We ran HSE06 on rhombohedral double perovskite Ba2BiTaO6 and found that its computed smallest direct gap is 3.643 eV. Measurements on Ba2BiTaO6 (R-3) find a band gap of 3.2 eV (film, 40 nm, optical absorption). When MgInAlO4 (R3m, #160) (+2% uniaxial strain along [0001], other dimensions held) is calculated with r2SCAN50, the computed smallest direct gap is 7.730 eV. We ran r2SCAN+rVV10+SOC on GeF4 (germanium(IV) fluoride) (I-43m, #217) (at 2 GPa) and found that its computed smallest direct gap is 6.509 eV. When Cs2K2ZnP2 (R-3m) (+1.5% biaxial strain in the (11-20) plane, other dimensions held) is calculated with r2SCAN+rVV10, the computed smallest direct gap is 1.370 eV.